Computed values

Compound; Symmetry; Case; Method; Atomic volume [Å³/atom]; experimental value
ordered Si0.5Ge0.25Sn0.25; Pmm2; -; PET-OMAD-S (machine-learned potential); 23.9; -
fcc Ar; Fm-3m; -; rVV10; 34.6; -
Ba5Mg6 intermetallic; P-6m2; -; r2SCAN; 40.5; -
In5Ga3Se7S; P3m1; at 0.5 GPa; r2SCAN+D3(BJ); 26.8; -
PdN2F14; I4/m; +4.5% equibiaxial strain in (001); PET-OMAD-S+D3(BJ) (machine-learned potential); 13.7; -
Sn2LaPt intermetallic; Cmcm; -; r2SCAN; 24.6; -
TaNb3As2Sb2; Cm; -; PBEsol; 18.9; -
K2Sn4SeS7; P1; +3% biaxial strain in the (010) plane; PBEsol; 30.4; -
ScSH; P-6m2; -; r2SCAN; 12.5; -
MAX-phase Ti2CGe; -; -; LDA; 12.7; -
WAlO4; Cmmm; +0.75% biaxial strain in the (001) plane; PBEsol; 10.0; unstrained WAlO4 (C2/m): volume = 9.78 Å³/atom (diffraction)
TaV2Rh3Ni6 intermetallic; C2/m; +4.5% equibiaxial strain in (100); HSE06; 12.8; -